Crystal	Symmetry	System	Method	Result	experiment
Pb4STe3	C2/m	+1.5% uniaxial strain along [010], other dimensions held	r2SCAN0	calculated E_g^dir 1.939 eV	-
ordered In0.8Al0.2Sb	#160	-	HISS	calculated E_g^dir 1.036 eV; reciprocal of the direction-averaged inverse hole effective mass 0.121 m0	-
Sr2LuPO6	#225	relaxed from Fm-3m	DFT-HSE06	calculated E_g^dir 6.669 eV	-
Sc3GaAl2N6	#164	-	DD-RSH-CAM	calculated E_g^dir 3.627 eV	-
Zn4S2SeTe	Pm	-	DD-RSH-CAM	calculated E_g^dir 2.407 eV	-
GaBAs2	#156	(0001)-plane biaxial strain: +2.4%	SCAN	calculated E_g^dir 0.211 eV	-
Cd2ZnS3	P3m1	-	DFT-HSE06	calculated E_g^dir 2.275 eV	-
ordered Ge0.8Si0.2	#12	-	DFT-HSE06	calculated E_g^dir 1.369 eV	Ge0.8Si0.2 (hexagonal (lonsdaleite, 2H) random alloy, P63/mmc): band gap = 0.57 eV (nanostructure, 4 K, photoluminescence)
Hg3Zn4Se7	#119	using the Hg3Zn4S7 cell parameters	DFT-r2SCAN	calculated E_g^dir 0.868 eV	-
MgZn2Se3	Pmn21	on the lattice of MgZn2S3	DD-PBE0	calculated E_g^dir 3.493 eV	-
Al4CO4 (aluminum tetraoxycarbide)	#36	uniaxially strained by +2.25% along [001], zero transverse strain	DD-RSH-CAM	calculated E_g^dir 6.612 eV	-
BaMg5P4	#164	[1-100] axis strained uniaxially by +1.5%	DFT (LDA)	calculated E_g^dir 1.395 eV	-
SrPdF6	#225	-	HSEsol	calculated E_g^dir 4.675 eV; arithmetic mean of the Voigt and Reuss shear moduli 19.60 GPa; Hill-averaged Young's modulus 52.44 GPa; elastic stiffness coefficient c11 138.4 GPa; elastic stiffness coefficient c12 11.64 GPa; elastic stiffness coefficient c44 6.40 GPa	-
BaMgAg2V2O8	P-3	+1.5% uniaxial strain along [1-100]	HSE12s	calculated E_g^dir 5.055 eV; elastic strain energy 0.964 meV atom⁻¹; uniaxial normal stress (compression negative) 1.518 GPa	-
chalcopyrite AgInSe2	I-42d	-1.5% uniaxial strain along [110]	HSE03	calculated E_g^dir 0.809 eV	unstrained AgInSe2 (chalcopyrite, I-42d): band gap = 1.23 eV (100 K, optical absorption)
h-BN	P63/mmc	+2.4% biaxial strain in the (0001) plane, other dimensions held	DFT-HSE06	calculated E_g^dir 5.791 eV	BN (hexagonal layered, P63/mmc): smallest direct gap = 6.36 eV (film, 300 K, photocurrent excitation spectroscopy)
PbBeZn2S4	#156	-	LC-ωPBE	calculated E_g^dir 6.200 eV	-
ordered AgIn0.5Ga0.5SeTe	#5	(001)-plane biaxial strain: +3%	DFT-r2SCAN	calculated E_g^dir 0.490 eV	-
BeCN2	I-4m2	at 10 GPa	GW (G0W0@HSE06)	calculated E_g^dir 6.862 eV	-
CsRbSn2O3	#166	pressurized to 1.5 GPa	GW (G0W0@HSE06)	calculated E_g^dir 2.252 eV	-
SnGe5S2Te4	#8	[100] axis strained uniaxially by +2%	revM06	calculated E_g^dir 1.842 eV	-
LuScAs2O8	#119	applied [001]–[100] shear of +1.5%	Hartree-Fock	calculated E_g^dir 15.45 eV	-
Li4RaSb2	#166	(0001)-plane biaxial strain: +1%	HSEsol	calculated E_g^dir 1.618 eV; elastic strain energy 1.292 meV atom⁻¹; mean in-plane normal stress in the tension-positive convention 0.803 GPa	-
ZnAl2SeTe3	#1	-	HISS+SOC	calculated E_g^dir 2.644 eV	-
ZrIrBi	F-43m	-	DFT-PBEsol	calculated E_g^dir 0.412 eV	-
Pb3SnTe4	#123	-	DFT-PBEsol	calculated E_g^dir 0.241 eV	-
ordered AuAlSe0.5S1.5	#5	-	HISS	calculated E_g^dir 2.940 eV	-
ordered KSe0.5S0.5	#186	under biaxial strain of +4.5% in the (0001) plane, other dimensions fixed	revM06	calculated E_g^dir 3.830 eV	-
Mg3Hf2TiIr3Ga3	#44	(001)-plane biaxial strain: +3.6%	DFT-HSE06	calculated E_g^dir 1.602 eV	-
Si5C3	#121	-	SCAN	calculated E_g^dir 0.416 eV	-
half-Heusler HfPtPb	-	-	DFT-HSE06	calculated E_g^dir 1.506 eV	-
2H-tungsten diselenide	-	(0001)-plane biaxial strain: +3%	evGW@r2SCAN	calculated E_g^dir 1.694 eV	unstrained WSe2 (2H, P63/mmc): smallest direct gap = 1.73 eV